DFT results

Crystal; Space group; Case; Functional; Remark; Computed smallest direct gap [eV]; measured
InS; Pnnm, #58; +1.6% (001) biaxial strain, out-of-plane dimension fixed; HSE; doubtful: the result may owe much to the strain of another method's geometry; 2.466; unstrained InS (Pnnm): smallest direct gap 2.44 eV (single crystal, 300 K, optical measurements)